Calculated properties

According to MACE-MPA-0 (machine-learned potential), AuSTeY (R3̄m, rhombohedral) (remark: doubtful: it includes the strain energy of another functional's geometry) has a ΔE_f of -1.1 eV/atom.

At the PBEsol level, InBi (indium monobismuthide) (P4/nmm, tetragonal) (+1% uniaxial strain parallel to [110]) (remark: doubtful: the k-mesh, or the interpolation on it, may be too coarse) shows a DOS within ~0.2 eV of E_F of 0.291 states/eV per atom and a ⟨v_F⟩ of 6.573 10⁵ m/s.

At the SevenNet-0 (machine-learned potential) level, Pd₄Si₃Sr₂Zn (P4̄m2, tetragonal) (remark: without LO-TO splitting) shows a top zone-centre optical mode of 273 cm⁻¹.

At the r2SCAN level, AgGaTe₂ (silver gallium ditelluride) (I4/mcm, tetragonal) shows a volume per atom of 27 A^3/atom. When AgGaTe2 (I-42d) is measured, the volume is 29.51 Å³/atom (diffraction).

At the LDA level, Ag₂AuInSc₄ (R3̄m, rhombohedral) (remark: doubtful: it includes the strain energy of another functional's geometry) shows a ΔE_f of -0.5 eV/atom.

At the r2SCAN level, Au2CuAgIn4Te8 (Amm2) (+2% biaxial strain in the (001) plane) shows a d_max from Ag to its first coordination shell of 2.770 Å and a perpendicular strain ε_⊥ along the (001) normal of -2.753 %.

According to PET-OMat-S (machine-learned potential), Al₂CoCrPt₂Ti₂ (F222, orthorhombic) has a bulk modulus B of 168 GPa.

At the rev-vdW-DF2 level, O₆Si₂Sn (C222, orthorhombic) (+2.4% biaxial strain parallel to (001)) shows an effective mass of electrons of 0.59 m_e.